Computed values

When V4ZnC2S in P-6m2 is calculated with GGA-PBEsol, the formation energy per atom is -0.65 eV/atom.
When Pd2Ni in I4/mmm, no. 139 is calculated with PBEsol+SOC, the net spin moment is 0.48 μ_B/atom.
When Pd2PtAg in P4/mmm, no. 123 is calculated with GGA-PBEsol, the bulk modulus B is 194 GPa.
We ran GGA-PBEsol on CaAu4Ag2 in I4/mmm, no. 139 (remark: without LO-TO splitting) and found that its top zone-centre optical mode is 225 cm⁻¹.
We ran r²SCAN on WMoSn in I4/mmm, no. 139 and found that its a-axis length is 3.196 Å, its lattice constant c is 21.94 Å, its theoretical density is 11.81 g/cm^3, its average nearest-neighbor distance ⟨dNN⟩ is 2.736 Å, its shortest W–neighbor distance in the first coordination shell is 2.678 Å and its longest W–X distance (X = first-shell neighbor) is 3.237 Å.
When TiGaSi in Cmcm, no. 63 is calculated with DFT-LDA, the formation energy per atom is -0.59 eV/atom.
We ran r2SCAN+rVV10 on HfCo3Al2 in P4/mmm, no. 123 and found that its calculated energy gap is 0.00 eV.
When hexagonal-diamond Ge in P63/mmc, no. 194 (-1.5% strain applied along the [1-100] axis) is calculated with PET-MAD-S 1.6 (machine-learned potential), the E_strain is 1.730 meV atom⁻¹ and the uniaxial stress (tension positive) is -1.582 GPa.
We ran GGA-PBEsol on Rh3Pt6Zn2Cd in C2/m and found that its formation energy per atom is -0.25 eV/atom.
When 1T-CrSe2 is calculated with r²SCAN, the net spin moment is 0.77 μ_B/atom.
We ran HSEsol on V5NbC2N4 in Amm2, no. 38 and found that its calculated energy gap is 0.00 eV.
We ran GGA-PBEsol on CuAl2-type Cr2B and found that its mean atomic volume is 9.1 A^3/atom. In the lab, it shows a volume of 9.67 Å³/atom (diffraction).